Computed values

r2SCAN+D4 run on NaLiCdO2 in P3m1, (11-20)-plane biaxial strain: -3% finished: calculated band gap Eg = 1.54 eV
optB88-vdW run on CaGa2S2Se2 in Cccm finished: calculated band gap Eg = 2.00 eV
DFT-LDA run on WSiC2 in R3m finished: calculated band gap Eg = 0.00 eV
HSE06 hybrid DFT run on CaMgIn in I4/mmm finished: calculated band gap Eg = 0.00 eV
HSE06 hybrid DFT run on Ba2TiSnO6 in Fm-3m finished: calculated band gap Eg = 4.56 eV
WC run on SnGeSi8C2 in Cm finished: calculated band gap Eg = 0.00 eV
DFT-LDA run on PbHg4S3Se2 in C2/m finished: calculated band gap Eg = 0.00 eV
DFT (PBEsol) run on Cd2SSe in I4_1/amd, pressurized to 2 GPa finished: calculated band gap Eg = 0.00 eV
r2SCAN meta-GGA run on PtPdCo2 in Cmmm finished: calculated band gap Eg = 0.00 eV
PBE0 run on SiC (silicon carbide) in P4_2/mnm, -3% [100] uniaxial strain, lateral dimensions fixed finished: calculated band gap Eg = 3.69 eV; vs expt.: unstrained SiC (4H, P63mc): band gap = 3.26 eV (below 5 K)
LMBJ run on CsAuCdTe2 in Cmme finished: calculated band gap Eg = 2.47 eV
TASK run on CsRbSrS2O8 in R3m, at the lattice parameters of CsRbSrSe2O8 finished: calculated band gap Eg = 8.46 eV
r2SCAN+D3(BJ) run on Cd3Hg5S6Se2 in P3m1 finished: calculated band gap Eg = 0.00 eV
r2SCAN meta-GGA run on CsYBiH in P3m1 finished: calculated band gap Eg = 2.15 eV
HSE06 hybrid DFT run on HfRuIrGa in F-43m, at the lattice parameters of TiRuIrGa (remark: doubtful) finished: calculated band gap Eg = 0.27 eV
HSE06 hybrid DFT run on AuAlS2 in C2/c finished: calculated band gap Eg = 1.55 eV
HSE06 hybrid DFT run on La2SnN in R-3m, on the lattice of Y2SnN finished: calculated band gap Eg = 0.00 eV
r2SCAN meta-GGA run on SrPtH4 in Immm finished: calculated band gap Eg = 2.02 eV
HSE06 hybrid DFT run on RbCdInBr6 in P312 finished: calculated band gap Eg = 3.87 eV
HSE06 hybrid DFT run on CdP2 in Pna21, -1% uniaxial strain along [010] finished: calculated band gap Eg = 2.08 eV; vs expt.: unstrained CdP2 (phase not stated): band gap = 2.02 eV
DD-PBE0 run on CsBr (cesium bromide) in P6_3/mmc, at the lattice parameters of CsI finished: calculated band gap Eg = 7.19 eV; vs expt.: unstrained CsBr (Pm-3m): band gap = 7.3 eV
SCAN0 run on Sc2GaN3 in Pmmm finished: calculated band gap Eg = 2.66 eV
HSE06 hybrid DFT run on Ag2CdSiS4 in Pmn2_1, sheared by +3.6% between the [010] and [100] axes finished: calculated band gap Eg = 2.20 eV; vs expt.: unstrained Ag2CdSiS4 (Pmn21): band gap = 2.56 eV (powder, diffuse reflectance)
BEEF-vdW run on Sn2AsTe in R-3m finished: calculated band gap Eg = 0.00 eV